Calculated properties

Task: estimate the HSE03 result for the (110) surface of Mn2GaGe (I4mm) (5.7 Å film).
Answer: electron work function 4.12 eV

Q: What does r2SCAN meta-GGA give for the (001) surface of Ta2Pd4Au3 (C2/m) (16.3 Å film)?
A: The mean nearest-neighbor separation is 2.751 Å, the slab thickness d between the centres of the outermost atoms is 15.33 Å and the smallest interatomic separation is 2.700 Å.

Task: estimate the MEAM (force field) result for orthorhombic PdV4 (Fmmm).
Answer: lowest zone-center optical phonon frequency (negative if imaginary) 79.18 cm-1

Q: What does HSE06 hybrid DFT give for a nanosheet of rhombohedral I6In2Zr (R-3) (1L)?
A: The ionization potential is 5.91 eV.

Q: What does HSE06 hybrid DFT give for a neutral aluminum-on-silicon antisite defect (Al(Si)) in rhombohedral Al4PtSi (R-3m) (relative to the pure elements, supercell of 24 atoms) (remark: doubtful: it includes the strain energy of another functional's geometry)?
A: The formation enthalpy is 0.34 eV.

Task: estimate the r2SCAN meta-GGA result for neutral interstitial cadmium (Cd(i)) in tetragonal Cd2P2Ra (I4/mmm) (25-atom simulation cell).
Answer: largest displacement magnitude among host-lattice atoms 0.961 Å

Task: estimate the SevenNet-l3i5 (machine-learned potential) result for a neutral nickel-on-cobalt antisite defect (Ni(Co)) (site 1 of 3) in tetragonal Co3La2NiSi4 (P-4m2) (relative to the pure elements, supercell of 30 atoms).
Answer: formation enthalpy -0.10 eV

Task: estimate the rev-vdW-DF2 result for a nanosheet of δ-GaSe (P6_3mc) (2 monolayers).
Answer: ionization potential 5.67 eV
In the lab, GaSe (P-6m2) shows an ionisation energy of 5.4 eV (ultraviolet photoemission in ultrahigh vacuum).

Q: What does r2SCAN meta-GGA give for orthorhombic Ba5InSi2 (Fmmm)?
A: The a is 12.20 Å, the unit-cell parameter b is 12.20 Å and the unit-cell parameter c is 17.42 Å.

Q: What does PET-OMat-S (machine-learned potential) give for the (100) surface of VSnO4 (I41md) (9.8 Å film)?
A: The surface formation energy is 0.69 J/m^2.

Task: estimate the HSE06 hybrid DFT result for the (010) orthorhombic Ta2Ti2Zn surface (Fmmm) (8.7 Å thick layer).
Answer: electron work function 4.48 eV

Q: What does HSE06 hybrid DFT give for triclinic ordered Ru2Ta1.5Nb0.5C3 (P1)?
A: The formation energy per atom is -0.22 eV/atom.

Q: What does HSE06 hybrid DFT give for the (11-20) hexagonal BiLaPt surface (P6_3mc) (9.4 Å thick layer) (remark: doubtful: it includes the strain energy of another functional's geometry)?
A: The surface formation energy is 0.88 J/m^2.

Q: What does DFT-LDA give for the (100) tetragonal Al4Mo surface (I4/m) (6.5 Å thick layer)?
A: The near-Fermi-level density of states (DOS, window half-width ≈ 0.2 eV) is 0.590 states/eV per atom.

Q: What does HSE06 hybrid DFT give for the (10-10) hexagonal Ga3IrY2 surface (P6_3/mmc) (9.4 Å thick layer)?
A: The near-Fermi-level density of states (DOS, window half-width ≈ 0.2 eV) is 0.373 states/eV per atom.

Q: What does r2SCAN+D3(BJ)-ATM give for tetragonal At2Cl2Cs2Sn (I4/mmm)?
A: The cell volume per atom is 43.3 Å³/atom.

Q: What does r2SCAN+D4 give for the (010) monoclinic AsF6K surface (C2/m) (7.7 Å thick layer)?
A: The surface formation energy is 0.14 J/m^2.

Q: What does DFT (PBEsol) give for the (001) orthorhombic Br4CsGa surface (Pnma) (10.0 Å thick layer)?
A: The EA is 3.50 eV.

Q: What does HSEsol give for neutral interstitial oxygen (O(i)) in cubic Ba2FeO6Sc (Fm-3m) (40-atom simulation cell) (remark: not the ground state)?
A: The calculated max. energy gap near EF is 1.606 eV, the calculated gap between the highest occupied and lowest unoccupied levels is 1.606 eV, the net spin magnetic moment per cell is 12 Bohr magnetons and the highest spin moment of any atom is 2.728 Bohr magnetons.

Q: What does Stillinger-Weber (force field) give for monoclinic ordered Cd0.4Hg0.2Zn0.4S (Cm)?
A: The Voigt–Reuss–Hill shear modulus is 31.11 GPa, the isotropic Young's modulus in the Voigt–Reuss–Hill (VRH) scheme is 81.48 GPa, the highest zone-center phonon frequency of the computed cell is 444.8 cm-1, the ΔH_mix relative to Hg3Zn2S5 (Cm) and Cd3Zn2S5 (Cm) is -0.227 meV atom⁻¹, the Poisson's ratio from the Hill-averaged bulk and shear moduli is 0.309 and the longitudinal sound velocity vl (polycrystalline) is 4.643 km/s.

Task: estimate the DFT-LDA result for trigonal Al3AsN2 (P3m1).
Answer: near-Fermi-level density of states (DOS, window half-width ≈ 0.4 eV) 0.124 states/eV per atom

Task: estimate the HSE06 hybrid DFT result for the (001) orthorhombic Ge6MoNb2 surface (C222) (13.4 Å thick layer) (remark: doubtful: it includes the strain energy of another functional's geometry).
Answer: surface formation energy 1.83 J/m^2

Q: What does vdW-DF3-opt1 give for orthorhombic Nb2Pt5Ta2 (Immm) (remark: doubtful: it includes the strain energy of another functional's geometry)?
A: The ΔH_mix relative to Ta4Pt5 (I4/mmm) and Nb4Pt5 (I4/mmm) is -1.929 meV atom⁻¹.

Task: estimate the DFT-LDA result for monoclinic CuInY4 (P2_1/m).
Answer: near-Fermi-level density of states (DOS, window half-width ≈ 0.4 eV) 1.077 states/eV per atom

Task: estimate the DFT (PBEsol) result for a neutral nitrogen-on-carbon antisite defect (N(C)) in tetragonal CN2NbZr2 (I4/mmm) (relative to the pure elements, supercell of 30 atoms).
Answer: formation enthalpy -1.37 eV

Q: What does r2SCAN+rVV10 give for the (110) tetragonal CoTa8 surface (I4/mmm) (20.3 Å thick layer)?
A: The electron work function is 4.96 eV.

Task: estimate the vdW-DF-C09 result for the (100) monoclinic HfLaN3Nb surface (P2_1/m) (5.6 Å thick layer) (remark: doubtful: it includes the strain energy of another functional's geometry).
Answer: surface formation energy 2.39 J/m^2

Q: What does r2SCAN meta-GGA give for monoclinic AgITe (C2/m)?
A: The calculated E_gap is 0.57 eV.

Task: estimate the DFT (PBEsol) result for the (110) surface of W4B3 (C2/m) (11.8 Å film).
Answer: electron work function 4.10 eV

Task: estimate the r2SCAN-L result for a nanosheet of monoclinic IrS4Sn (P2/m) (1L).
Answer: electron work function 6.33 eV

Q: What does DFT (PBEsol) give for ilmenite-type GeMgO3 (R-3)?
A: The cell volume per atom is 9.8 Å³/atom.
Experimentally, it has a volume of 9.67 Å³/atom (diffraction).

Task: estimate the DFT (PBEsol) result for Tl5Br4I (C2/m).
Answer: cell volume per atom 36.2 Å³/atom